Calculated properties

Within rigid-ion Morse (force field), Ca$_{2}$SiGeO$_{6}$ [Fm$\bar{3}$m] is found to have a longitudinal speed of sound in a polycrystal of 9.099 km/s, a transverse speed of sound in a polycrystal of 5.020 km/s and an elastic Debye temperature of 771.0 K.
ZrTiNSe [P$\bar{6}$m2] was studied in HSE06, where its density of states within about 0.2 eV of the Fermi level equals 0.338 states/eV per atom.
Within PBEsol+U, ZrMn$_{2}$O$_{6}$ [P$\bar{3}$1m] (remark: not the ground state) is found to have a theoretical band gap of 1.65 eV.
Within HSE06, Sc$_{3}$InN$_{4}$ [P4/mmm] is found to have a theoretical smallest direct gap of 1.391 eV.
ZnHfSb [P4/nmm] was studied in HSE06, where its theoretical band gap equals 0.00 eV.
Within PBEsol, ZrSn2O6 [P-31m] is found to have a volume of 12.2 Å³/atom.
In$_{5}$GaP$_{4}$Sb$_{2}$ [C222] (uniaxial strain ∥ [010]: +1%, transverse dimensions constant) was studied in PBEsol, where its lowest optical phonon at the zone centre (negative if imaginary) equals 43.43 cm⁻¹.
Experimentally, Al0.25Ga0.75N (alloy) has an optical gap of 4.2 eV (film, nanostructure, 10 K, approximate absorption edge, waveguide layer in GaN quantum dot heterostructure, photoluminescence excitation). Ga$_{3}$AlN$_{4}$ [P$\bar{4}$3m] (+0.8% uniaxial deformation along [001]) was studied in DD-RSH-CAM, where its theoretical band gap equals 4.05 eV.
K$_{4}$NiP$_{2}$S$_{8}$ [P$\bar{1}$] was studied in GW (G₀W₀@r2SCAN), where its theoretical smallest direct gap equals 3.132 eV.
Experimentally, SbTaO4 (Pnna) has a volume of 13.37 Å³/atom (diffraction). Within MACE-MPA-0+D3(BJ) (machine-learned potential), SbTaO$_{4}$ [I4$_{1}$/a] is found to have a volume of 12.7 Å³/atom.
Within SevenNet-l3i5 (machine-learned potential), PbTa$_{2}$O$_{6}$ [C2/m] is found to have a volume of 15.3 Å³/atom.
Within PBEsol, FrPtF6 [R-3m] (remark: doubtful: two programs disagree under PBEsol) is found to have a volume of 19.3 Å³/atom.
VSnS$_{2}$Se$_{2}$ [Pm] (pressure: 6 GPa) was studied in r2SCAN, where its density of states within about 0.2 eV of the Fermi level equals 0.486 states/eV per atom, its spin polarisation near the Fermi level equals 63.40 % and its largest spin moment on one atom equals 1.324 μB.
Within HSE06, BaYPd2Ga2 [P-3m1] is found to have an energy of formation of -0.86 eV/atom.
Au$_{2}$AgZn [R$\bar{3}$m] was studied in r2SCAN+D3(BJ), where its density of states within about 0.2 eV of the Fermi level equals 0.270 states/eV per atom, its mean Fermi velocity equals 11.35 10⁵ m/s, its Drude plasma energy (mean over directions) equals 8.244 eV, its Drude plasma energy (in the basal plane) equals 7.959 eV, its Drude plasma energy (along c) equals 8.786 eV and its resistivity times mean free path, ρλ (mean over directions) equals 9.771 10⁻¹⁶ Ω m².
AgAlSO$_{5}$ [C2/c] was studied in PBEsol, where its bulk modulus equals 98 GPa.
Within HISS, CaWO4 [I41/a] (+1.12% shear strain between [110] and [001]) is found to have a lowest optical phonon at the zone centre (negative if imaginary) of 85.73 cm⁻¹.
Within r2SCAN, ScS [P$\bar{6}$m2] (fixed ScSe cell) is found to have a density of states within about 0.2 eV of the Fermi level of 1.482 states/eV per atom, a mean Fermi velocity of 2.043 10⁵ m/s, a Drude plasma energy (mean over directions) of 3.452 eV, a Drude plasma energy (in the basal plane) of 3.583 eV, a Drude plasma energy (along c) of 3.174 eV and a resistivity times mean free path, ρλ (mean over directions) of 10.52 10⁻¹⁶ Ω m².
Ba$_{2}$Sc$_{2}$Si$_{2}$O [I4/mmm] was studied in r2SCAN, where its density equals 4.193 g/cm³, its mean distance to the nearest neighbour equals 2.623 Å, its lattice constant a equals 4.448 Å, its lattice constant c equals 17.48 Å and its mean distance from the Ba site to its first shell of neighbours equals 2.942 Å.
In the lab, RuO2 (P42/mnm) shows a highest zone-centre phonon of 716 cm⁻¹ (rutile, single crystal, B2g, highest of Raman-active modes only, Raman scattering). Within LDA, rutile RuO$_{2}$ (remark: without LO-TO splitting) is found to have a top optical phonon of 740 cm-1.
Within GW (G₀W₀@r2SCAN), AlVO$_{4}$ [Cmcm] is found to have a theoretical band gap of 5.52 eV.
Within PET-MAD-S 1.6 (machine-learned potential), MgHg$_{4}$Se$_{3}$Te$_{2}$ [R3m] is found to have a volume of 31.4 Å³/atom.
Sr$_{2}$As [I4/mmm] was studied in PBEsol, where its volume equals 31.5 Å³/atom.
Within r2SCAN, AgNiIn$_{3}$ [P3m1] is found to have a density of 8.555 g/cm³, a mean distance to the nearest neighbour of 2.702 Å, a lattice constant a of 4.576 Å, a lattice constant c of 5.469 Å and a mean distance from the Ag site to its 11 nearest neighbours of 2.911 Å.